DFT results

## Cd2STe2Zn in Cm, No. 8
HSE results
calculated smallest direct gap: 1.587 eV

## cubic Na3Sb in Fm-3m, +1% uniaxial strain along [001]
DFT-LDA results
volume: 24.4 Å³ per atom
experiment: unstrained Na3Sb (P63/mmc): volume 29.48 Å³/atom (diffraction)

## GeSi5C2 in Amm2, at 4.5 GPa
r²SCAN results
lowest optical phonon at the zone centre (negative if imaginary): 83.37 cm⁻¹

## Ge6PbSi in I-4, No. 82, +3% (001) biaxial strain
GFN1-xTB (tight binding) results
lowest optical phonon at the zone centre (negative if imaginary): 53.62 cm⁻¹

## chalcopyrite BCuSe2, -3% (100) biaxial strain
HSE results
remark: without LO-TO splitting
highest zone-center phonon frequency: 637 cm⁻¹

## LiCl in P63/mmc
HSE results
volume: 19.7 Å³ per atom
experiment: LiCl (Fm-3m): volume 17.00 Å³/atom (diffraction)

## CdI2-type silicon disulfide, uniaxial strain ∥ [11-20]: -1%
rVV10 results
volume: 18.6 Å³ per atom
experiment: unstrained SiS2 (I-42d): volume 21.34 Å³/atom (diffraction)

## Sn7S2SeTe4 in R3m
rev-vdW-DF2 results
remark: doubtful: it includes the strain energy of another functional's geometry
formation energy: -0.40 eV per atom